DFT (r2SCAN) gives ordered Rb0.5K1.5OsO3 (#147) a volume of 22.3 Å³/atom.
DFT (r2SCAN) gives NaCu2NbS4 (Ama2) a volume of 23.9 Å³/atom. In experiments on NaCu2NbS4 (Ama2), the volume is 23.76 Å³/atom (293 K, diffraction).
DFT (r2SCAN) predicts that Sc3SiS2 (#164) has a volume of 18.8 Å³/atom.
r2SCAN+rVV10 gives InAsTe3 (#160) a volume of 32.6 Å³/atom.
DFT (r2SCAN) predicts that Sr2IrSi (#62) has a volume of 27.8 Å³/atom.
r2SCAN+rVV10 gives Pb4Sn11TaTe16 (#8) a volume of 32.1 Å³/atom.
DFT (r2SCAN) gives ErPd5Si (P4/mmm) a volume of 16.1 Å³/atom.
DFT (r2SCAN) gives Sc3HfO6 (P21/m) a volume of 11.0 Å³/atom.
DFT (r2SCAN) predicts that Ba3AlAs3 (#64) has a volume of 32.9 Å³/atom. Experiment gives it a volume of 32.33 Å³/atom (200 K, diffraction).
rev-vdW-DF2 gives Ni2AsTe2 (#194) a volume of 19.5 Å³/atom.
r2SCAN+rVV10 gives Cu2Cd3Cl8 (#12) a volume of 22.6 Å³/atom.
r2SCAN+U gives Ba2CoMoO6 (Fm-3m) a volume of 13.3 Å³/atom. In experiments on it, the volume is 13.22 Å³/atom (diffraction).
r2SCAN+rVV10 gives KLaSiSe4 (#4) a volume of 28.8 Å³/atom.
r2SCAN0 gives Sn8Ge7WF48 (#69) a volume of 18.2 Å³/atom.
DFT (r2SCAN) gives CsCr5S8 (#12) a volume of 19.3 Å³/atom. Measurements on it find a volume of 18.73 Å³/atom (diffraction).
r2SCAN+rVV10 predicts that CdZn4Se5 (I-4) has a volume of 23.5 Å³/atom.
hybrid DFT (HSE06) gives BaTa2O6 (Pbam) a volume of 13.9 Å³/atom.
r2SCAN+rVV10 gives La3Sb2P (#164) (nonmagnetic calculation) a volume of 32.3 Å³/atom.
r2SCAN+rVV10 gives keatite (SiO2) (P43212) a volume of 13.1 Å³/atom. When it is measured, the volume is 13.34 Å³/atom (diffraction).
r2SCAN+rVV10 gives TaMoReS6 (P1) a volume of 18.3 Å³/atom.
DFT (r2SCAN) gives Ca24AuHf3O32 (#123) a volume of 14.4 Å³/atom.
DFT (r2SCAN) gives CaSc2O4 (Pnma) a volume of 11.7 Å³/atom. Experiment gives it a volume of 11.80 Å³/atom (diffraction).
DFT (r2SCAN) gives spinel HgCr2O4 a volume of 11.7 Å³/atom. In experiments on it, the volume is 11.53 Å³/atom (293 K, diffraction).
DFT (r2SCAN) predicts that β'-Mo9O26 has a volume of 14.3 Å³/atom. Experiment gives Mo9O26 (P2/c) a volume of 13.86 Å³/atom (diffraction).
r2SCANh gives Mg32Si15C (#229) a volume of 20.6 Å³/atom.
r2SCAN+rVV10 predicts that Cu2CdGeTeSe3 (#8) has a volume of 24.1 Å³/atom.
DFT (r2SCAN) gives LuAgPb (P-62m) a volume of 23.6 Å³/atom.
DFT (r2SCAN) predicts that ErCoSi (Pnma) has a volume of 16.2 Å³/atom.
DFT (r2SCAN) predicts that KAg2SbS4 (#121) has a volume of 25.4 Å³/atom. Measurements on KAg2SbS4 (I-42m) find a volume of 25.01 Å³/atom (diffraction).
DFT (r2SCAN) gives Ca7Ce8Re8InH48 (#216) a volume of 11.0 Å³/atom.
DFT (PBEsol) gives Zr26FeP27 (#225) a volume of 17.8 Å³/atom.
DFT (r2SCAN) gives MnRhAs (#189) a volume of 15.0 Å³/atom. Experimentally, MnRhAs (P-62m) has a volume of 15.02 Å³/atom (diffraction).